First-principles data

RbBrF2 (R-3m), on the lattice of KBrF2; HSE06+BSE; lowest direct exciton binding energy: 3.388 eV; lowest bright exciton energy: 3.691 eV
Ni2AuSn (Fm-3m); rSCAN; density of states within about 0.2 eV of the Fermi energy: 0.503 states/eV per atom; average Fermi velocity: 7.026 10⁵ m/s
cubic ZnGe₂ (Fm3̄m, #225); PBEsol; theoretical band gap: 0.00 eV
Zn2Ga2O5 (R3m), on the lattice of Cd2Ga2O5; PBEsol; theoretical band gap: 0.54 eV
YGa2 (P63/mmc), on the lattice of CaGa2; HSE06; density of states within about 0.4 eV of the Fermi energy: 0.372 states/eV per atom; highest Γ-point phonon frequency of the simulation cell: 212.0 cm⁻¹
delafossite silver aluminium oxide (R3̄m, #166), +1.6% biaxial strain in the (10-10) plane; PBEsol; low-frequency dielectric constant: 11.0
tetragonal YAgIn₅ (P4/mmm, #123); HSE06; density of states within about 0.2 eV of the Fermi energy: 0.339 states/eV per atom
trigonal Sn₃Sb₂Se₆ (P3̄1m, #162); PBEsol; bulk elastic modulus: 42 GPa
hexagonal CaAgSb (P6₃mc, #186); PET-OMAD-S (machine-learned potential); atomic volume: 24.0 Å3/atom; vs lab value: CaAgSb (Pnma): volume 24.75 Å³/atom (diffraction)
tetragonal ordered Sr₀.₅Ca₀.₅S (P4/mmm, #123), +3% biaxial strain in the (001) plane, other dimensions held; PBEsol; theoretical band gap: 2.31 eV
triclinic CdAl₂SeTe₃ (P1, #1); SG4; ΔH_f: -0.43 eV atom⁻¹
trigonal YHf₂N₃ (P3̄m1, #164); SevenNet-0 (machine-learned potential); min. optical phonon freq. at Γ (imag. as negative): 80.60 cm⁻¹